CaPb$_2$O$_3$ in Immm by r2SCAN, of the electrons alone, at long wavelengths -> optical refractive index 2.817, optical birefringence 0.352
Hf$_3$Cl$_{10}$ in P$\bar{1}$ by PBEsol, of the electrons alone, at long wavelengths -> optical refractive index 1.963, optical birefringence 0.973
alpha-NaAlO2 in R-3m by r2SCAN, of the electrons alone, at long wavelengths -> optical refractive index 1.669, optical birefringence 0.056; vs observed: NaAlO2 (Pna21): refractive index 1.566 (at 589 nm)
KCuZrSe$_3$ in Cmcm by r2SCAN, of the electrons alone -> optical refractive index 2.958
KNbMoO$_6$ in P1 by r2SCAN, of the electrons alone, at long wavelengths -> optical refractive index 2.081, optical birefringence 0.103
LiGa(CN$_2$)$_2$ in C222 by r2SCAN, of the electrons alone, at long wavelengths -> optical refractive index 1.748, optical birefringence 0.548
Na$_2$Ti$_5$O$_{11}$ in C2/m by PBEsol, of the electrons alone, at long wavelengths -> optical refractive index 2.308, optical birefringence 0.258
γ-lithium metaborate by r2SCAN, of the electrons alone, at long wavelengths -> optical refractive index 1.677, optical birefringence 0.020
NaAsS$_2$ in Fdd2 by PBEsol, of the electrons alone, at long wavelengths -> optical refractive index 2.984, optical birefringence 0.463
NaLiSO$_4$ (lithium sodium sulfate) in I$\bar{4}$ by r2SCAN, of the electrons alone, at long wavelengths -> optical refractive index 1.497, optical birefringence 0.005; vs observed: NaLiSO4 (P31c): refractive index 1.495 (powder, at 589 nm, along c, grain immersion in white light)
alpha-niobium dioxide by r2SCAN, of the electrons alone, at long wavelengths -> optical refractive index 3.120, optical birefringence 0.036
LiZnVO4 in Cmcm by r2SCAN, of the electrons alone, at long wavelengths -> optical refractive index 2.008, optical birefringence 0.078